Ca2LaRh (space group Pnma) by r2SCAN => volume per atom 31.4 Å^3/atom
BaCaSn3 (space group Cmce) by r2SCAN => volume per atom 33.2 Å^3/atom; vs measured: volume 32.46 Å³/atom (293 K, diffraction)